DFT results

La2CoNi (P-6m2), 4 + 4 superlattice
functional: GGA-PBEsol
volume per atom: 21.7 Å³ per atom

indium(I) sulfide (Cmcm, No. 63)
functional: GGA-PBEsol
electronic DOS in a window of about ±0.4 eV centered on the Fermi energy: 0.268 states/eV per atom

CsBiS2 (R3m)
functional: RS-DDH
theoretical band gap: 2.02 eV
experiment: CsBiS2 (γ): band gap = 1.1 eV

BaAu2AlGa (P21/m), 2 + 2 superlattice
functional: GGA-PBEsol
remark: doubtful: differences from other cells or methods may come from unequal k-meshes, smearings or other settings
electronic DOS in a window of about ±0.4 eV centered on the Fermi energy: 0.539 states/eV per atom

Hf2C (Fd-3m, No. 227)
functional: GGA-PBEsol
ΔHf: -0.75 eV/atom

WPt2Co (Ama2, No. 40)
functional: SevenNet-0 (machine-learned potential)
compression modulus: 253 GPa

CdZn5S6 (R3, No. 146)
functional: CAM-B3LYP
theoretical band gap: 5.83 eV

LaPtGaN (P4/nmm)
functional: HSE
theoretical band gap: 0.00 eV

EuCuSeF (P4/nmm, No. 129)
functional: SevenNet-0 (machine-learned potential)
volume per atom: 18.1 Å³ per atom
experiment: volume = 18.14 Å³/atom (diffraction)

ordered AgAuSn0.5Ge0.5O2 (C2, No. 5), 1 + 1 superlattice
functional: r²SCAN
volume per atom: 16.4 Å³ per atom

L12 TiIr3 (Pm-3m)
functional: PBEsol+DMFT
largest screened d-shell local moment in the paramagnetic phase: 0.055 Bohr magnetons
maximum short-time (τ = 0) d-shell moment: 1.565 Bohr magnetons
quasiparticle mass enhancement: 1.015

CoNiPdInSb (Pmc21, No. 26), 2 + 2 superlattice
functional: GGA-PBEsol
theoretical band gap: 0.00 eV